crystal	space group	system	functional	remark	result	experiment
amorphous SiO2 with 4.1 OH per 100 Å² of surface	-	reaction O-H* + AlMe2(OiPr) → O-AlMe2* + iPrOH (AlMe2(OiPr) = isopropoxodimethylaluminium) at a full inhibitor layer of (dimethylamino)trimethylsilane (bound by SiMe3(NMe2) + H* → SiC3H9* + C2H7N; 2.8 per nm²), less one molecule per cell,, 1.45 nm² cell	r²SCAN+rVV10	not checked against measurements; one patch of a glass that a learned potential made; the slab has a lower form	reaction energy to the adsorbed products, relative to the separated reactants -1.53 eV; net reaction energy with reactants and products at infinite separation -0.88 eV	-
Sr5Ti4O13	Ccce	-	DD-PBE0 on r²SCAN+rVV10 geometries	-	calculated band-gap energy 3.39 eV	Sr5Ti4O13 (I4/mmm): band gap = 3.37 eV (film, 48.4 nm, in the basal plane, ellipsometry and reflectivity)
an O vacancy with added S near the interface of amorphous HfO2 on amorphous InGaZnO4	-	0.8 Å into the amorphous InGaZnO4 from interface 1	HISS	one site in one model; one charge is only metastable; the glass itself may hold the carrier; the passivant doesn't stay bonded at the defect; includes a wider rearrangement of the stack; the same calculation in HSE06 missed its lab check	E_t − E_v (+4/+3), a-InGaZnO4 3.67 eV	-
an isolated pair of neutral Fe and Co atoms	-	lowest electronic state found, head-on collision, by centre-of-mass energy	scalar-relativistic ωB97M-V	not checked against measurements	distance of closest approach at 1000 eV 0.518 Å; distance of closest approach at 3000 eV 0.3648 Å	-
shorted parallel-plate capacitor made of (0001)-oriented WZ AlN and (111)-oriented, hafnium-terminated HfN electrodes	-	8 cation planes thick, rock-salt HfN strained to fit the film, abrupt single-domain model	r²SCAN+rVV10	this method missed its lab check; includes any change in the interface's bonding	n-type Schottky barrier for P away from the electrode relative to P toward it -1.64 eV; thick-film-scaled change in the interfacial barrier E_C − E_F on ferroelectric switching (P away from minus toward the electrode) -1.55 eV; effective screening length -0.051 Å	-
Pd2 Tl1	#62	r2SCAN structure, axes b < a < c	HSE	-	specific Sharvin conductance, (001) plane 0.610 ×10¹⁵ S/m²; specific Sharvin conductance, (100) plane 0.347 ×10¹⁵ S/m²; specific Sharvin conductance, (010) plane 0.528 ×10¹⁵ S/m²; specific Sharvin conductance, (110) plane 0.480 ×10¹⁵ S/m²; specific Sharvin conductance, (101) plane 0.442 ×10¹⁵ S/m²; specific Sharvin conductance, (011) plane 0.591 ×10¹⁵ S/m²	-
Co-atom interstitial in amorphous SiCN:H film material with hydrogen concentration of 39 at.%	-	charge 0, mean over cells	DD-PBE0 on r²SCAN geometries	not checked against measurements; the glass is a bond-switching model	barrier to diffuse 10 Å from its lowest-energy site 2.04 eV	-
addition WO2Cl2(g) + CH4(g) → W(CH3O)(OH)Cl2(g)	-	-	transition-state theory with Eckart tunneling on PW6B95-D3(BJ)//ωB97X-D3(BJ)	not checked against measurements; needs a change of spin, so may be far slower; may be far slower at low pressure; a path in another spin may be far faster; strong spin-orbit coupling is left out	log10 k (k in cm³ molecule⁻¹ s⁻¹, 100 °C, singlet path, high-pressure limit) -65.5; log10 k (k in cm³ molecule⁻¹ s⁻¹, 200 °C, singlet path, high-pressure limit) -54.3; log10 k (k in cm³ molecule⁻¹ s⁻¹, 300 °C, singlet path, high-pressure limit) -47.1; log10 k (k in cm³ molecule⁻¹ s⁻¹, 400 °C, singlet path, high-pressure limit) -41.9	-